DFT results

## hexagonal tungsten dinitride (WN2) in P-6m2, hexagonal, ε_[1-100] = +2%, uniaxial
optB88-vdW results
mean atomic volume: 9.8 Å3/atom
experiment: unstrained WN2 (R-3m): volume 13.18 Å³/atom (diffraction)

## trigonal Zn6S5Te in P3m1, trigonal
PBEsol results
remark: without LO-TO splitting
top zone-centre optical mode: 339 cm⁻¹

## monoclinic GeSiN2O in P21, monoclinic, biaxially strained by +0.75% in the (100) plane
PET-OMAD-S (machine-learned potential) results
strain energy: 1.036 meV atom⁻¹
avg. in-plane stress (+ = tension): 1.693 GPa

## tetragonal LuNi2Si2 in I4/mmm, tetragonal, biaxially strained by -2% in the (001) plane
PBEsol results
mean density of states in a window of roughly ±0.2 eV centred on E_F: 0.676 states/eV per atom
strain energy: 7.416 meV atom⁻¹
avg. in-plane stress (+ = tension): -4.034 GPa

## NbZrS2Te2, isolated sheet, biaxial in-plane strain ε = -2.4%
LDA results
mean density of states in a window of roughly ±0.2 eV centred on E_F: 0.590 states/eV per atom

## Zn2SSe in P3m1, +2% biaxial strain in the (0001) plane
RPBE results
mean atomic volume: 23.4 Å3/atom

## zinc-blende gallium monoarsenide
MS2 results
computed direct band gap: 0.852 eV
experiment: band gap 1.43 eV (zincblende)

## InC in Fm-3m, on the lattice of InN
r2SCAN results
elastic stiffness coefficient c44: 63.35 GPa
polycrystalline Poisson's ratio ν (Hill average): 0.327
polycrystalline longitudinal elastic wave velocity v_l: 6.140 km/s
shear sound speed (polycrystalline): 3.111 km/s
Debye temperature derived from elastic moduli: 445.4 K

## orthorhombic Ga3PAs2 in Imm2, orthorhombic, lattice fixed to that of In3PAs2
PET-OMat-S (machine-learned potential) results
remark: without LO-TO splitting
top zone-centre optical mode: 249 cm⁻¹

## tetragonal thorium diantimonide (ThSb2) in P4/nmm, tetragonal
BLYP results
mean density of states in a window of roughly ±0.2 eV centred on E_F: 0.422 states/eV per atom

## BaSrNb2O6 in Fm-3m
PBE results
E_f: -2.84 eV per atom

## orthorhombic Sc3GaAl2N6 in Amm2, orthorhombic, biaxially strained by +2.4% in the (100) plane
r2SCAN results
computed electronic band gap: 1.82 eV

## tetragonal Bi2PbSnO6 in P4/mmm, tetragonal
LDA results
remark: doubtful: it includes the strain energy of another functional's geometry
E_f: -0.93 eV per atom

## rhombohedral SnSb2O6 in R3, rhombohedral
MACE-MPA-0+D3(BJ) (machine-learned potential) results
remark: without LO-TO splitting
top zone-centre optical mode: 685 cm⁻¹

## monoclinic RbTlBr4 in P21/c, monoclinic
PBEsol results
mean distance d_avg of the 4 nearest atoms from the Tl site: 2.726 Å

## defect chalcopyrite cadmium selenogallate, biaxially strained by -1% in the (001) plane
HSE06@PBE results
computed electronic band gap: 2.26 eV
experiment: unstrained CdGa2Se4 (defect chalcopyrite, I-4): band gap 2.43 eV (298 K)

## rhombohedral MgZn4Se5 in R3m, rhombohedral
PET-OMat-S (machine-learned potential) results
remark: without LO-TO splitting
top zone-centre optical mode: 312 cm⁻¹

## monoclinic Ta6O13 in C2/m, monoclinic
SevenNet-0 (machine-learned potential) results
remark: without LO-TO splitting
top zone-centre optical mode: 776 cm⁻¹

## tetragonal Ba2SrTi3O9 in P4/mmm, tetragonal, ε_[001] = -1%, uniaxial
PBE results
strain energy: 1.004 meV atom⁻¹
uniaxial stress (+ tensile, − compressive): -2.505 GPa

## cubic aluminium antimonide (AlSb) in F-43m, cubic, biaxially strained by +3% in the (001) plane
LDA results
remark: doubtful
static dielectric constant κ: 13.8
experiment: unstrained AlSb (F-43m): static permittivity 12.04

## trigonal MgCdZn2S4 in P3m1, trigonal, biaxially strained by -1.5% in the (0001) plane
mBJ results
computed direct band gap: 3.134 eV

## orthorhombic AlGa2N3 in Imm2, orthorhombic
r2SCAN results
remark: doubtful: it includes the strain energy of another functional's geometry
relative energy vs. Cc ordering: 0.381 meV atom⁻¹

## rhombohedral Al8P4Sb3As in R3m, rhombohedral, biaxially strained by -1.5% in the (0001) plane
HSE06 results
remark: doubtful: it includes the strain energy of another functional's geometry
strain energy: 6.560 meV atom⁻¹

## rhombohedral Li2Ta4O11 in R-3c, rhombohedral
r2SCAN results
D_calc: 7.397 g/cm3
average nearest-neighbour interatomic distance: 1.972 Å
unit-cell edge length a: 6.228 Å
lattice parameter c: 36.64 Å
mean distance d_avg of the 7 nearest atoms from the Li site: 2.525 Å